First-principles data

Calculations on MoSi2-type Au₂Al ((001)-plane biaxial strain: +0.5%) with HSE12 (remark: without LO-TO splitting) yield an ω_max(Γ) of 189 cm-1.
Calculations on Mg2STe (R3m) with r2SCAN (remark: without LO-TO splitting) yield an ω_max(Γ) of 349 cm-1.
With HSE06, we obtain for tetragonal BaEu₃Zn₂ (No. 99) (remark: without LO-TO splitting) an ω_max(Γ) of 110 cm-1.
With HSE06, we obtain for antifluorite Ca₂Sn (remark: without LO-TO splitting) an ω_max(Γ) of 176 cm-1.
With PBEsol, we obtain for cubic CdRuNiPb (No. 216) (remark: without LO-TO splitting) an ω_max(Γ) of 178 cm-1.
With rVV10, we obtain for HfPt3S8 (P-3m1) (remark: without LO-TO splitting) an ω_max(Γ) of 323 cm-1.
Calculations on wurtzite MgSe (P63mc) with PET-OMat-S (machine-learned potential) (remark: without LO-TO splitting) yield an ω_max(Γ) of 283 cm-1.
With r2SCAN+D3(BJ), we obtain for trigonal Mg₂Ga₂Se₃Te₂ (No. 164) (remark: without LO-TO splitting) an ω_max(Γ) of 325 cm-1.
Calculations on cubic WSi (No. 198) with r2SCAN (remark: without LO-TO splitting) yield an ω_max(Γ) of 445 cm-1.
Calculations on rhombohedral Cd₄SSe₃ (No. 166) with r2SCAN (remark: without LO-TO splitting) yield an ω_max(Γ) of 238 cm-1.
With PBEsol, we obtain for Ba2HfPtO6 (Fm-3m) (remark: without LO-TO splitting) an ω_max(Γ) of 789 cm-1.
With optB88-vdW, we obtain for tetragonal MgO (No. 136) (remark: without LO-TO splitting) an ω_max(Γ) of 610 cm-1. In experiments on MgO (rocksalt, Fm-3m), the highest zone-centre phonon is 396 cm⁻¹ (single crystal, 300 K, infrared spectroscopic ellipsometry).
Calculations on monoclinic AlInSi₂S₆ (No. 8) (+1.2% strain applied along the [100] axis) with r2SCAN+D3(BJ) (remark: without LO-TO splitting) yield an ω_max(Γ) of 584 cm-1.
Calculations on GaSiCN (P3m1) with PET-OMAD-S (machine-learned potential) (remark: without LO-TO splitting) yield an ω_max(Γ) of 769 cm-1.
With PET-OMAD-S (machine-learned potential), we obtain for monoclinic Li₂HgSnSSe₃ (No. 8) (remark: without LO-TO splitting) an ω_max(Γ) of 385 cm-1.
Calculations on rhombohedral NaLiSn₂I₆ (No. 146) with HISS+SOC (remark: without LO-TO splitting) yield an ω_max(Γ) of 183 cm-1.
Calculations on orthorhombic Al₄CO₄ (No. 36) ((001)-plane biaxial strain: +0.5%) with r2SCAN (remark: without LO-TO splitting) yield an ω_max(Γ) of 913 cm-1.
Calculations on orthorhombic TiAu₄Al (No. 65) with HSEsol (remark: without LO-TO splitting) yield an ω_max(Γ) of 249 cm-1.
With r2SCAN, we obtain for rhombohedral AcKSe₂ (No. 166) ((0001)-plane biaxial strain: -1%) (remark: without LO-TO splitting) an ω_max(Γ) of 150 cm-1.
Calculations on monoclinic Cd₃N₂ (No. 12) with PET-MAD-S 1.6 (machine-learned potential) (remark: without LO-TO splitting) yield an ω_max(Γ) of 481 cm-1.
With HSE06+D3(BJ), we obtain for ZrVS4 (Cm) (remark: without LO-TO splitting) an ω_max(Γ) of 407 cm-1.
Calculations on trigonal CaRh₂O₆ (No. 162) with LDA (remark: doubtful; without LO-TO splitting) yield an ω_max(Γ) of 645 cm-1.
Calculations on cubic Ti₂PdAg (No. 225) with HSE06 (remark: without LO-TO splitting) yield an ω_max(Γ) of 215 cm-1.
Calculations on orthorhombic Ge₂Si₅C (No. 25) with HISS (remark: without LO-TO splitting) yield an ω_max(Γ) of 756 cm-1.
Calculations on orthorhombic SiGe (No. 44) with PBEsol (remark: without LO-TO splitting) yield an ω_max(Γ) of 460 cm-1. Measurements on Si0.5Ge0.5 (diamond-type random alloy, Fd-3m) find a highest zone-centre phonon of 490 cm⁻¹ (film, 300 K, Raman scattering).
Calculations on tetragonal Pb₂Fe₂OS₂F₂ (No. 139) (under 4 GPa) with PET-OMat-S (machine-learned potential) (remark: without LO-TO splitting) yield an ω_max(Γ) of 558 cm-1.
With PBEsol, we obtain for hexagonal La₂Ni₂GeSi (No. 187) (remark: without LO-TO splitting) an ω_max(Γ) of 315 cm-1.
With HSE06, we obtain for tetragonal KAg₂VO₄ (No. 121) (remark: without LO-TO splitting) an ω_max(Γ) of 832 cm-1.
With HSE06, we obtain for Ti2SnC (R3m) (remark: without LO-TO splitting) an ω_max(Γ) of 627 cm-1.
With LDA, we obtain for L12 Ni₃Si (remark: without LO-TO splitting) an ω_max(Γ) of 349 cm-1.
With PBEsol, we obtain for tetragonal Ti₃AuRh₂ (No. 123) (remark: without LO-TO splitting) an ω_max(Γ) of 288 cm-1.
Calculations on monoclinic MgWSe₄ (No. 13) with PET-OMAD-S (machine-learned potential) (remark: without LO-TO splitting) yield an ω_max(Γ) of 264 cm-1.